Cu2K6IBr3 (C2)
functional: r2SCAN
remark: without LO-TO splitting
highest zone-center phonon: 136 cm⁻¹

NiTe (nickel(II) telluride) (R-3m), +2% uniaxial strain along [1-100]
functional: HSE06+D3(BJ)
volume: 19 Å³ per atom
lab value: unstrained NiTe (P63/mmc): volume = 18.15 Å³/atom (diffraction)

LaNiO2 (P4/mmm), -1% biaxial strain in the (100) plane
functional: HSE06
density of states within about 0.2 eV of the Fermi level: 0.061 states/eV per atom
spin polarisation near the Fermi level: 66.68 %
largest spin moment on one atom: 1.006 μB

Al6NP5 (Pmm2)
functional: PBEsol
volume: 18 Å³ per atom

α-tin
functional: PBEsol
volume: 35 Å³ per atom
lab value: volume = 34.19 Å³/atom (diffraction)

LiYPdSn intermetallic (F-43m)
functional: PET-OMat-S (machine-learned potential)
volume: 19 Å³ per atom

SnCdAgNaS4 (I-4), on the lattice of NaAgZnSnS4
functional: vdW-DF3-opt2
computed band gap: 0.9 eV

LiLuC2O6 (R-3)
functional: WC
computed smallest direct gap: 4.904 eV

Mg3BN3 (magnesium boron nitride) (P4/mmm), at 15 GPa
functional: LDA
lowest optical phonon at the zone centre (negative if imaginary): 141.4 cm⁻¹

Cu2CdSnS2Se2 (Fmm2)
functional: PET-MAD-S 1.6 (machine-learned potential)
formation energy: -0.5 eV per atom

mercury zinc cadmium telluride (HgZn2CdTe4) (Pm)
functional: HSE06
density: 6.188 g/cm³
mean distance to the nearest neighbour: 2.702 Å
lattice constant a: 6.354 Å
lattice constant b: 4.482 Å
lattice constant c: 8.992 Å
β of the conventional cell: 90.03 °

Sc2InGaO6 (P-3m1), at 3 GPa
functional: GW (G0W0 from PBEsol)
computed smallest direct gap: 3.694 eV

Pb3SiO8 (Immm)
functional: HSE06
computed band gap: 0.6 eV

rutile tin dioxide (P4_2/mnm), +2.4% shear strain between [001] and [110]
functional: HSE06
computed band gap: 2.9 eV
lab value: unstrained SnO2 (rutile, P42/mnm): band gap = 3.7 eV (0 K)

BaCu2Bi2 intermetallic (P4/nmm)
functional: PBEsol
density: 9.179 g/cm³
mean distance to the nearest neighbour: 2.865 Å
lattice constant a: 4.771 Å
lattice constant c: 10.85 Å
mean distance from the Bi site to its first shell of neighbours: 2.746 Å

InSb (indium antimonide) (Cmcm)
functional: LDA
density of states within about 0.4 eV of the Fermi level: 0.418 states/eV per atom

Li3ClI2 (Imm2)
functional: HSE06
computed band gap: 5.2 eV

cesium rubidium nickel oxide (Cs3RbNi2O4) (Amm2)
functional: r2SCAN
electron effective mass: 4.78 electron masses

lithium rhodium germanide (LiRh2Ge) (Immm)
functional: r2SCAN+rVV10
volume: 12 Å³ per atom

CrCu4In intermetallic (F-43m)
functional: PBEsol
remark: without LO-TO splitting
highest zone-center phonon: 345 cm⁻¹

NaGeCl3 (R3c)
functional: r2SCAN+D3(BJ)-ATM
computed band gap: 3.9 eV

AuLi4 intermetallic (I4/mmm)
functional: PET-MAD-S 1.6 (machine-learned potential)
remark: without LO-TO splitting
highest zone-center phonon: 410 cm⁻¹

NiAuSn intermetallic (I4/mmm), -0.75% uniaxial strain along [100]
functional: LDA
density of states within about 0.2 eV of the Fermi level: 0.651 states/eV per atom
energy relative to the unstrained cell: 0.318 meV/atom
uniaxial stress, positive in tension: -0.766 GPa

zircon-type lutetium orthovanadate (I4_1/amd)
functional: r2SCAN+D3(BJ)
mean electronic relative permittivity: 4.147
long-wavelength refractive index (mean over directions): 2.037
birefringence (extraordinary less ordinary index): 0.179

Y6Co4NiPd intermetallic (I4/mmm)
functional: HISS
volume: 21 Å³ per atom

AlGaBP3 (P3m1), at 8 GPa
functional: PBEsol
lowest optical phonon at the zone centre (negative if imaginary): 69.83 cm⁻¹
mean lattice thermal conductivity at 300 K: 35.03 W/(m K)
lattice thermal conductivity across the c axis at 300 K: 40.95 W/(m K)
lattice thermal conductivity along the c axis at 300 K: 23.19 W/(m K)
mean lattice thermal conductivity at 300 K with a single isotope of each element: 36.16 W/(m K)

Si5C (P3m1), at 4 GPa
functional: SCAN+rVV10
density of states within about 0.2 eV of the Fermi level: 0.088 states/eV per atom

cesium lithium aluminum hydride (Cs2LiAlH6) (P-3m1)
functional: PBEsol
static dielectric constant: 8

Be2GeTiP4 (I-4), on the lattice of Be2GeSiP4
functional: HSE06
computed smallest direct gap: 1.935 eV

AgCaSeCl (R-3m)
functional: LDA
remark: doubtful: it relaxed to a cell whose proportions differ from the given one's by over 8%; without LO-TO splitting
highest zone-center phonon: 256 cm⁻¹

Zr3AgZn2 (P4/mmm), +1.6% biaxial strain in the (001) plane
functional: HSE06
density of states within about 0.2 eV of the Fermi level: 0.570 states/eV per atom
energy relative to the unstrained cell: 2.954 meV/atom
mean in-plane stress, positive in tension: 1.211 GPa

Mg2SeTe (R3m), -3.6% biaxial strain in the (0001) plane, other dimensions held
functional: PBEsol
remark: without LO-TO splitting
highest zone-center phonon: 327 cm⁻¹